First-principles data

We ran r²SCAN on KAgF3 [Fd-3m] (remark: the magnetic order is undecided) and found that its maximum local magnetic moment is 0.57 μB, its saturation magnetisation μ_0M_s is 0.13 T, its magnitude of the spin polarization at the Fermi level is 100 % and its energy of the lowest non-ferromagnetic order relative to the ferromagnetic state is 2.9 meV per magnetic atom. In experiments on KAgF3 (orthorhombic distorted perovskite, Pnma), the ordered moment is 0.47 μB (for Ag, 2 K, powder neutron diffraction).
When orthorhombic lead rhenium technetium oxide (Pb2ReTcO6) [Imma, #74] is calculated with r²SCAN, the maximum local magnetic moment is 1.53 μB, the saturation magnetisation μ_0M_s is 0.00 T and the magnitude of the spin polarization at the Fermi level is 0.0 %.
When orthorhombic YMnO3 [Pnma] is calculated with r²SCAN, the maximum local magnetic moment is 3.24 μB, the saturation magnetisation μ_0M_s is 0.00 T and the energy of the lowest non-ferromagnetic order relative to the ferromagnetic state is -5 meV per magnetic atom. In the lab, YMnO3 (Pnma) shows an ordered moment of 3.1 μB (orthorhombic, for Mn, helical magnetic structure, neutron diffraction). In the lab, YMnO3 (hexagonal, P63cm) shows a saturation moment per atom of 0.04 μB (in a saturating field, average per Mn over oxygen-deficient strained film on Al2O3 with coexisting ferromagnetic and antiferromagnetic regions, SQUID magnetometry).
When cubic vanadium nickel antimonide (V6NiSb) [Pm-3, #200] is calculated with r²SCAN, the maximum local magnetic moment is 0.54 μB, the saturation magnetisation μ_0M_s is 0.41 T, the magnitude of the spin polarization at the Fermi level is 4 % and the energy of the lowest non-ferromagnetic order relative to the ferromagnetic state is 15 meV per magnetic atom.
We ran r²SCAN+rVV10 on orthorhombic Zr-Cr-Ni compound Zr2Cr3Ni [Cmcm, #63] and found that its maximum local magnetic moment is 2.54 μB, its saturation magnetisation μ_0M_s is 0.28 T, its magnitude of the spin polarization at the Fermi level is 15 % and its energy of the lowest non-ferromagnetic order relative to the ferromagnetic state is -164 meV per magnetic atom.
When cubic Ir-V-Al compound Ir2VAl [Fm-3m, #225] is calculated with PBE, the maximum local magnetic moment is 1.26 μB, the saturation magnetisation μ_0M_s is 0.40 T, the magnitude of the spin polarization at the Fermi level is 86 % and the energy of the lowest non-ferromagnetic order relative to the ferromagnetic state is 55.2 meV per magnetic atom.
When rhombohedral iron rhodium fluoride (FeRhF6) [R-3, #148] is calculated with r²SCAN+U, the maximum local magnetic moment is 4.06 μB, the saturation magnetisation μ_0M_s is 0.60 T and the energy of the lowest non-ferromagnetic order relative to the ferromagnetic state is 4 meV per magnetic atom.
We ran r²SCAN on tetragonal manganese thallium arsenide (MnTlAs) [P4/nmm, #129] and found that its maximum local magnetic moment is 3.89 μB, its saturation magnetisation μ_0M_s is 0.00 T, its magnitude of the spin polarization at the Fermi level is 0.0 % and its energy of the lowest non-ferromagnetic order relative to the ferromagnetic state is -364 meV per magnetic atom.